Simulation summary

Task: estimate the r2SCAN result for TiSnO4 [Pnc2].
Answer: shear modulus μ 88 GPa and modulus of elasticity 230 GPa

Task: estimate the derived from AMSET without the carriers' screening of phonons (r2SCAN's bands fitted to HSE06's, with spin-orbit coupling), and from the phonons' Boltzmann equation (r2SCAN) result for CsGaP2 [P212121].
Answer: dimensionless figure of merit at 900 K, optimized over hole concentration, with the phonon thermal conductivity scaled from 300 K 1.44

Q: What does derived from displacements and Berry phases for the dielectric response (r2SCAN+U+rVV10) give for Cu(BF4)F [P4/n]?
A: The ω_min of the polar optical modes is 133 cm-1.

In experiments on AlN (phase not stated), the thermal conductivity is 180 W/(m K) (ceramic, sintered with 8% Y2O3, yttrium aluminate second phase).
Q: What does PBEsol give for zinc-blende aluminium nitride (temperature: 300, grain: 20)?
A: The lattice thermal conductivity κl parallel to c at T = 300 K from Boltzmann transport calculations with the PBEsol functional is 288.79 W/(m K).

Task: estimate the r2SCAN result for Mo2Tc [I4/mmm].
Answer: shear modulus μ 121 GPa and modulus of elasticity 318 GPa

Task: estimate the r2SCAN+rVV10 result for the (410) surface of FeSeS [Pbca] (nonmagnetic calculation).
Answer: surface formation energy 1.36 J/m^2

Q: What does r2SCAN give for LiMn10As4Te4 [P-42m] (remark: the magnetic order is undecided)?
A: The maximum magnetic moment on an individual atom is 4.11 μB, the magnetization is 0.03 T and the energy of the lowest non-ferromagnetic order relative to the ferromagnetic state is -342 meV per magnetic atom.

Q: What does r2SCAN+rVV10 give for LiBiSe2 [P3m1]?
A: The shear modulus μ is 11 GPa and the modulus of elasticity is 31 GPa.

Task: estimate the r2SCAN result for In6Ga [P21/c].
Answer: bulk modulus B 42 GPa

Task: estimate the revTPSS result for Zr2Fe3Al [R-3m].
Answer: net magnetization 0.62 μB/atom

Task: estimate the r2SCAN result for Co3PtGa4 [P4/mmm].
Answer: bulk modulus B 183 GPa

Task: estimate the r2SCAN result for MnPtGe [F-43m].
Answer: ΔHf -0.48 eV per atom

Q: What does r2SCAN, from the optical spectrum give for Li3Sc2Al15 [R-3m]?
A: The free-carrier plasma frequency ωp is 5.41 eV.

Q: What does r2SCAN+U give for bilayer Ruddlesden–Popper La-327 [Cmcm]?
A: The ΔHf is -2.81 eV per atom.

Task: estimate the r2SCAN result for Ag3Zn5Al3 [R3m].
Answer: root-mean-square Fermi speed ⟨v_F²⟩^(1/2) 9.79 10⁵ m/s, plasma frequency along the a axis 6.39 eV, plasma frequency along the b axis 6.39 eV and c-axis plasma frequency 6.88 eV

Task: estimate the r2SCAN+rVV10 result for Dy5AsSe5 [C2/m].
Answer: volume 25.5 Å³ per atom

Task: estimate the r2SCAN result for Cu2GaAl3 [P-4m2].
Answer: volume 15.7 Å³ per atom

Q: What does r2SCAN give for WPd2 [Immm]?
A: The volume is 14.8 Å³ per atom.

Experimentally, MoS2 (R3m) has a volume of 17.73 Å³/atom (diffraction).
Q: What does vdW-DF3-opt2 give for rhombohedral molybdenum(IV) sulfide?
A: The volume is 17.7 Å³ per atom.

Task: estimate the HSE06 with spin-orbit coupling result for germanium(II) telluride [P63mc].
Answer: minimum direct gap minus fundamental gap from HSE06 with spin-orbit coupling 0.64 eV and spin–orbit lowering of the HSE06 gap Eg 0.17 eV

When ScAlO3 (perovskite, Pnma) is measured, the density is 4.28 g/cm³.
Q: What does PBEsol give for scandium orthoaluminate [Pbcn]?
A: The ρ_calc is 3.30 g/cm³ and the energy relative to competing phases is 72 meV per atom.

In experiments on ZnO (P63mc), the thermal conductivity is 60 W/(m K) (ceramic, 298 K, 0.5% porosity).
Task: estimate the Boltzmann equation in PET-MAD, on a structure that the potential relaxed and DFT didn't result for zinc monoxide [Ima2] (temperature: 300).
Answer: direction-averaged lattice thermal conductivity at 300 K from the phonon BTE with a machine-learning interatomic potential 10.05 W/(m K), lattice thermal conductivity (LTC) along the highest-LTC direction, MLFF-based BTE, 300 K 13.88 W/(m K), lattice thermal conductivity along the least conductive direction at 300 K (BTE, machine-learned potential) 7.31 W/(m K), ratio of maximum to minimum directional lattice thermal conductivity at 300 K from the Boltzmann transport equation with a machine learning interatomic potential 1.90, average isotopically pure lattice thermal conductivity at 300 K (BTE, machine-learning potential) 10.34 W/(m K) and MLIP-predicted mean relative line width of the phonon modes at 300 K from the Peierls-Boltzmann equation 2.16 %

Q: What does r2SCAN+rVV10 give for WMoTe2S2 [Pmn21]?
A: The ρ_calc is 7.60 g/cm³, the energy relative to competing phases is 158 meV per atom and the energy of cohesion is 4.69 eV per atom.

Q: What does HSE06 give for ZnHf2Zr3Ta2O16 [P1] (temperature: 300)?
A: The phonon thermal conductivity in the direction of highest conductivity at 300 K from HSE06 Boltzmann transport calculations is 4.39 W/(m K), the average isotopically pure lattice thermal conductivity at 300 K (BTE, HSE06) is 3.74 W/(m K), the HSE06-BTE ratio of four-phonon to total scattering for heat-conducting modes at T = 300 K is 7.9 %, the cutoff MFP giving half of the total lattice thermal conductivity at 300 K by the BTE with the HSE06 hybrid functional is 23.3 nm, the κph(300 K) along a from HSE06 Boltzmann transport calculations is 3.14 W/(m K) and the lattice thermal conductivity along the b axis at 300 K from the Boltzmann transport equation with HSE06 is 3.74 W/(m K).